Computed values

Task: estimate the LDA result for ZnAl2GeN4 (Pm).
Answer: average volume per atom 10.6 Å³/atom

Q: What does r2SCAN give for TiRuGa (Imma, orthorhombic)?
A: The average volume per atom is 15.1 Å³/atom.

Task: estimate the r2SCAN result for orthorhombic BaSi2 (Pnma, orthorhombic) (-1% uniaxial strain along [010]).
Answer: average volume per atom 29.4 Å³/atom
Experiment gives unstrained BaSi2 (Pnma) a volume of 29.03 Å³/atom (diffraction).

Q: What does PBEsol give for CaCdRuZn3 (R3m, rhombohedral)?
A: The average volume per atom is 16.8 Å³/atom.

Q: What does r2SCAN+D3(BJ) give for PtSSe (C2/m, monoclinic) (-1.2% biaxial strain in the (100) plane)?
A: The average volume per atom is 20.9 Å³/atom.

Task: estimate the r2SCAN result for LuSc3S4F4 (I4mm, tetragonal).
Answer: average volume per atom 14.2 Å³/atom

Q: What does r2SCAN give for CdZn2S3 (Cc, monoclinic) (at 8 GPa)?
A: The average volume per atom is 19.5 Å³/atom.

Task: estimate the r2SCAN result for AuBiTe2 (R-3m).
Answer: average volume per atom 28.6 Å³/atom

Q: What does r2SCAN give for Zr2NbCo2 (Immm)?
A: The average volume per atom is 16.8 Å³/atom.

Q: What does rVV10 give for BF2 (P21/c) (at 4 GPa)?
A: The average volume per atom is 11.0 Å³/atom.
Experiment gives BF2 (P21/c) at ambient pressure a volume of 14.07 Å³/atom (diffraction).

Q: What does PET-OMat-S (machine-learned potential) give for La2IrNi2 (Immm, orthorhombic)?
A: The average volume per atom is 19.9 Å³/atom.

Q: What does SevenNet-l3i5 (machine-learned potential) give for PdMn7 (Fm-3m) (-2% biaxial strain in the (001) plane)?
A: The average volume per atom is 11.1 Å³/atom.

Task: estimate the LDA result for YCo2Ge2 (Fmmm, orthorhombic).
Answer: average volume per atom 15.0 Å³/atom

Task: estimate the PBEsol result for Sn7Ge (I-42m, tetragonal).
Answer: average volume per atom 25.9 Å³/atom

Q: What does MACE-MPA-0 (machine-learned potential) give for Sc2HfN2 (Immm, orthorhombic)?
A: The average volume per atom is 13.9 Å³/atom.

Task: estimate the GFN1-xTB (tight binding) result for tellurobismuthite (Bi2Te3) (+1.5% uniaxial strain along [11-20]).
Answer: average volume per atom 30.3 Å³/atom
Experimentally, unstrained Bi2Te3 (R-3m) has a volume of 33.87 Å³/atom (diffraction).

Q: What does LDA give for Ga2Ge2TeS (P2/m, monoclinic)?
A: The average volume per atom is 24.2 Å³/atom.

Task: estimate the LDA result for ScHf2Rh3 (P4/mmm, tetragonal).
Answer: average volume per atom 16.2 Å³/atom

Q: What does PBEsol give for TaAl3 (P4/mmm, tetragonal)?
A: The average volume per atom is 16.4 Å³/atom.
In the lab, TaAl3 (I4/mmm) shows a volume of 15.75 Å³/atom (293 K, diffraction).

Task: estimate the SG4 result for CoPtNiSi3 (R3m, rhombohedral).
Answer: average volume per atom 13.3 Å³/atom

Q: What does SevenNet-0 (machine-learned potential) give for Ca2TaNO3 (Cmcm, orthorhombic)?
A: The average volume per atom is 13.9 Å³/atom.

Q: What does r2SCAN+SOC give for HfTi2AlB (P4/mmm, tetragonal)?
A: The average volume per atom is 16.5 Å³/atom.

Q: What does HSE12 give for CdMg3S4 (R3m, rhombohedral) (at 0.5 GPa)?
A: The average volume per atom is 23.1 Å³/atom.

Q: What does MACE-MPA-0 (machine-learned potential) give for NiSn2 (Fm-3m, cubic)?
A: The average volume per atom is 21.0 Å³/atom.

Q: What does r2SCAN give for RuAl2 (I4/mmm, tetragonal)?
A: The average volume per atom is 13.7 Å³/atom.

Task: estimate the AM05 result for Mo8SiGe3 (P422, tetragonal).
Answer: average volume per atom 14.8 Å³/atom

Task: estimate the vdW-DF2 result for ScGaAl2N4 (Pmm2, orthorhombic).
Answer: average volume per atom 12.3 Å³/atom

Task: estimate the HSE06 result for Hf7Ir (I4/mmm, tetragonal).
Answer: average volume per atom 20.8 Å³/atom

Task: estimate the AM05 result for Pt3GeSi2 (C222, orthorhombic) (remark: doubtful).
Answer: average volume per atom 15.8 Å³/atom

Task: estimate the N12 result for vacancy-ordered double perovskite Cs2ZrBr6 (Fm-3m, cubic).
Answer: average volume per atom 38.2 Å³/atom

Task: estimate the r2SCAN+SOC result for Mg3TaN3 (Cmcm, orthorhombic) (+1% biaxial strain in the (100) plane).
Answer: average volume per atom 13.2 Å³/atom

Q: What does PBEsol give for MoRh3Al2 (P4/mmm, tetragonal)?
A: The average volume per atom is 13.5 Å³/atom.